DFT results

When L12 TiPt3 (Pm-3m) (uniaxially strained by -2% along [110]) is calculated with vdW-DF3-opt2 (remark: doubtful), the density of states within about 0.2 eV of the Fermi energy is 0.470 states/eV per atom and the Fermi velocity averaged over the Fermi surface is 2.418 10⁵ m/s.
We ran WC on Ni2AuBi (F-43m) and found that its density of states within about 0.2 eV of the Fermi energy is 0.860 states/eV per atom and its Fermi velocity averaged over the Fermi surface is 3.551 10⁵ m/s.
When TaNb4MoC3 (Cm) is calculated with optB88-vdW, the density of states within about 0.2 eV of the Fermi energy is 0.404 states/eV per atom.
When Cu2CdPbTe4 (I-42m) is calculated with PBEsol, the density of states within about 0.2 eV of the Fermi energy is 0.262 states/eV per atom.
When ordered Co3Si0.5Ge1.5 (Cm) (uniaxially strained by -3.6% along [001]) is calculated with PBEsol, the density of states within about 0.2 eV of the Fermi energy is 0.438 states/eV per atom, the E_strain is 12.55 meV/atom and the longitudinal stress in uniaxial tension (+) or compression (−) is -9.259 GPa.
We ran HISS on Sc3GaO (Pmmm) and found that its density of states within about 0.2 eV of the Fermi energy is 0.372 states/eV per atom and its ΔE relative to Pm-3m is 52.08 meV/atom.
We ran PBEsol on Rh5Pt3 (I-4m2) and found that its density of states within about 0.2 eV of the Fermi energy is 1.589 states/eV per atom.
We ran PBEsol on Nb4W2RhCu (R-3m) and found that its density of states within about 0.2 eV of the Fermi energy is 0.889 states/eV per atom, its isotropic shear modulus μ (Hill approximation) is 71.07 GPa, its E_VRH is 193.1 GPa, its c11 is 333.1 GPa, its c12 is 181.0 GPa and its c13 is 164.3 GPa.
We ran LDA on Hf3Zr3PtSb2 (P-62m) and found that its density of states within about 0.2 eV of the Fermi energy is 0.654 states/eV per atom.
We ran PBEsol on Hf2ZnAl (Pmmm) and found that its density of states within about 0.2 eV of the Fermi energy is 0.694 states/eV per atom, its Fermi velocity averaged over the Fermi surface is 3.563 10⁵ m/s, its isotropic shear modulus μ (Hill approximation) is 52.51 GPa, its E_VRH is 137.1 GPa, its Poisson's ratio (Voigt–Reuss–Hill average) is 0.305 and its isotropic aggregate VP is 4.224 km/s.
We ran MS1 on TiSe2 (titanium(IV) selenide) (P6_3mc) (-1% isotropic strain within the (0001) plane) and found that its density of states within about 0.2 eV of the Fermi energy is 0.251 states/eV per atom.
When tetrataenite (NiFe) is calculated with LDA (VWN), the density of states within about 0.2 eV of the Fermi energy is 0.699 states/eV per atom, the Fermi velocity averaged over the Fermi surface is 4.225 10⁵ m/s, the spin polarisation of the electronic states near the Fermi level is -21.61 % and the maximum spin magnetic moment on a single atom is 2.477 μB. In the lab, NiFe (alloy, Fm-3m) shows an ordered moment of 2.6 μB (for Fe, neutron diffuse scattering).
When Fe4NiGa2 (R-3m) (+1.5% isotropic strain within the (0001) plane) is calculated with optB88-vdW, the density of states within about 0.2 eV of the Fermi energy is 0.499 states/eV per atom, the spin polarisation of the electronic states near the Fermi level is 4.20 % and the maximum spin magnetic moment on a single atom is 2.180 μB.
When TiNbSi4 (F222) is calculated with SCAN, the density of states within about 0.2 eV of the Fermi energy is 0.246 states/eV per atom.
We ran SCAN+rVV10 on Ti4CoCu (P4/mmm) (+0.5% biaxial strain in the (110) plane) and found that its density of states within about 0.2 eV of the Fermi energy is 0.591 states/eV per atom, its spin polarisation of the electronic states near the Fermi level is -0.13 % and its maximum spin magnetic moment on a single atom is 1.146 μB.
When Pt3Te2 (R32) is calculated with N12-SX, the density of states within about 0.2 eV of the Fermi energy is 0.251 states/eV per atom.